{"compound": "Br1 Ca1 O1", "space_group": "C2/m", "system": "2D form, 2 layers", "method": "HSE06+D3", "cleaving energy [J/m2]": 0.2}
{"compound": "Cd3Hg2Se2Te3", "space_group": "Cm", "system": "V substituting for Cd (next to 4 Te), 1 in 9", "method": "DFT-r2SCAN", "remark": "doubtful: the moment doesn't fit the electron count, so bands are partly filled on this k-mesh", "net magnetic moment of the simulation cell (spin only) [Bohr magnetons]": 2.75, "maximum local spin moment [Bohr magnetons]": 2.494}
{"compound": "CsCl-type ruthenium monosilicide", "system": "Ca on the Ru site (Ca_{Ru}), 1 in 16", "method": "DFT-r2SCAN", "a [Å]": 2.947, "average distance from the impurity site to the 8 nearest atoms [Å]": 2.690, "ΔV/V (per-atom volumes) [%]": 3.411}
{"compound": "Ca1 Cu1 S1 Te2 Y1", "space_group": "Cmcm", "system": "Bi on the Te site (Bi_{Te}), 1 in 12", "method": "vdW-DF2", "remark": "doubtful", "net magnetic moment of the simulation cell (spin only) [Bohr magnetons]": 0.124, "maximum local spin moment [Bohr magnetons]": 0.025}
{"compound": "Al2 C1 Nb3", "space_group": "P4₁32", "system": "(001)-oriented surface, 7.1 Å film", "method": "DFT (LDA)", "work function φ [eV]": 4.2}
{"compound": "Sn1 Te4 Y2", "space_group": "C2/m", "system": "(001)-oriented surface, 20.3 Å film", "method": "DFT-r2SCAN", "conduction band minimum below the vacuum level [eV]": 4.5}
{"compound": "S5 Se3 Sn3 W1", "space_group": "Cm", "system": "neutral W on the Se site (W_{Se}) (site 2 of 3), 24-atom cell, from the pure elements", "method": "DFT-PBEsol", "energy of formation [eV]": 3.6}
{"compound": "Cd1 Pb4 S1 Te4", "space_group": "P-1", "system": "neutral missing Pb atom (v_{Pb}) (next to 3 S and 3 Te), 30-atom cell, from the pure elements", "method": "DFT-r2SCAN", "energy of formation [eV]": 1.9}
{"compound": "magnesium iodide", "space_group": "P3m1", "method": "PBEsol+D3(BJ)", "hole effective mass (harmonic mean over directions) [m₀]": 1.085}
{"compound": "Co1 Fe1 Ni1", "space_group": "P4/mmm", "method": "MACE-MPA-0 (machine-learned potential)", "mean atomic volume [A^3/atom]": 11}
{"compound": "tetragonal TlS", "space_group": "I4/mcm", "system": "(100) surface, 11.5 Å film", "method": "DFT (LDA)", "valence band maximum below the vacuum level [eV]": 5.8}
{"compound": "Ag8 As1", "space_group": "I4/mmm", "system": "(100)-oriented surface, 8.7 Å film", "method": "DFT-PBEsol", "work function φ [eV]": 4.4}
{"compound": "Cu3 Ga6 La2", "space_group": "P-62m", "method": "DFT-PBEsol", "theoretical band gap Eg [eV]": 0.0}
{"compound": "cerium disulfide", "space_group": "P4/nmm", "system": "(100)-oriented surface, 16.0 Å film", "method": "DFT-r2SCAN", "theoretical band gap Eg [eV]": 0.3}
{"compound": "Re4 Si2 Y1", "space_group": "P4₂/mnm", "system": "(001)-oriented surface, 10.3 Å film", "method": "DFT-PBEsol", "work function φ [eV]": 4.7}
{"compound": "CoPtNi3Al3", "space_group": "P4mm", "method": "DFT-PBEsol", "B0 [GPa]": 198}
{"compound": "Pb3Sn2S3Se2", "space_group": "Cm", "system": "neutral S-on-Se antisite (next to 3 Pb and 3 Sn), 30-atom cell", "method": "DFT-HSE06", "remark": "doubtful: the cells may differ in a second way, such as a distortion that only some of them made, so their differences needn't come from the stated change", "theoretical maximum bandgap in the neighbourhood of the Fermi energy [eV]": 0.465, "theoretical ε(lowest unoccupied) − ε(highest occupied) [eV]": 0.465}
{"compound": "ordered LaSe₀.₇₅S₁.₂₅", "space_group": "P1", "method": "GAM", "mean atomic volume [A^3/atom]": 26}
{"compound": "Ba2BiTaO6", "space_group": "R-3", "system": "neutral O vacancy, 40-atom cell", "method": "DD-RSH-CAM", "theoretical maximum bandgap in the neighbourhood of the Fermi energy [eV]": 2.917, "theoretical ε(lowest unoccupied) − ε(highest occupied) [eV]": 2.917, "experiment": "Ba2BiTaO6 (R-3): band gap 3.2 eV (film, 40 nm, optical absorption)"}
{"compound": "Hf1 Pt1 S8 Sn2", "space_group": "P3m1", "system": "Se on the S site (Se_{S}) (site 6 of 8), 1 in 24", "method": "r2SCAN+rVV10", "a [Å]": 3.626, "c-axis length [Å]": 23.32, "average distance from the impurity site to the 3 nearest atoms [Å]": 2.667, "ΔV/V (per-atom volumes) [%]": 0.688}
{"compound": "As1 Ga1 In2 P2", "space_group": "Cm", "system": "(010)-oriented surface, 10.2 Å film", "method": "r2SCAN+D3(BJ)-ATM", "surface formation energy [J/m2]": 0.8}
{"compound": "Al1 As1 In2 Sb2", "space_group": "Pm", "system": "neutral missing Al atom (v_{Al}) (next to 2 As and 2 Sb), 24-atom cell, from the pure elements", "method": "vdW-DF2", "remark": "doubtful: it includes the strain energy of another functional's geometry", "energy of formation [eV]": 1.4}
{"compound": "C2 Sn2 Ta3 Ti1", "space_group": "P3m1", "system": "neutral missing C atom (v_{C}) (next to 6 Ta), 32-atom cell", "method": "DFT-r2SCAN", "DOS within ~0.4 eV of EF [states/eV per atom]": 0.504}
{"compound": "Sc2NiIn2Sn4", "space_group": "Cmmm", "method": "PET-OMat-S (machine-learned potential)", "remark": "without LO-TO splitting", "highest phonon wavenumber at q = 0 (without LO–TO splitting) [1/cm]": 205}
{"compound": "At3 Sb1", "space_group": "R-3", "system": "2D form, 1 layer", "method": "v2-sregTM", "hole effective mass (harmonic mean over directions) [m₀]": 1.144}
{"compound": "ordered In₀.₇₅Al₀.₂₅P₀.₇₅As₀.₂₅", "space_group": "R3m", "system": "neutral P on the As site (P_{As}) (next to 3 Al and 1 In), 48-atom cell", "method": "r2SCAN+rVV10", "theoretical maximum bandgap in the neighbourhood of the Fermi energy [eV]": 1.101, "theoretical ε(lowest unoccupied) − ε(highest occupied) [eV]": 1.101}
{"compound": "Ti2Nb3Ta2C7", "space_group": "Cm", "method": "DFT-r2SCAN", "DOS within ~0.4 eV of EF [states/eV per atom]": 0.319}
{"compound": "Ag2 Si2 Sr1", "space_group": "I4/mmm", "system": "neutral missing Si atom (v_{Si}), 25-atom cell", "method": "DFT-PBEsol", "DOS within ~0.4 eV of EF [states/eV per atom]": 0.352}
{"compound": "Hf2Ni3CuAl2", "space_group": "P3m1", "method": "optB88-vdW", "DOS within ~0.4 eV of EF [states/eV per atom]": 0.538}
{"compound": "Ba3 Fe2 O9 Zn1", "space_group": "P-3m1", "system": "Sr on the Ba site (Sr_{Ba}) (site 1 of 2), 1 in 6", "method": "DFT-HSE06", "net magnetic moment of the simulation cell (spin only) [Bohr magnetons]": 12.27, "maximum local spin moment [Bohr magnetons]": 3.116}
{"compound": "As1 Bi2 Se1", "space_group": "R-3m", "method": "DFT-PBEsol", "mean atomic volume [A^3/atom]": 27}
{"compound": "ordered Hf₀.₂₅Zr₀.₇₅S₁.₇₅Se₀.₂₅", "space_group": "P3m1", "system": "Nb on the Zr site (Nb_{Zr}) (site 1 of 3), 1 in 9", "method": "r2SCAN+D3(BJ)", "maximum local spin moment [Bohr magnetons]": 0.516}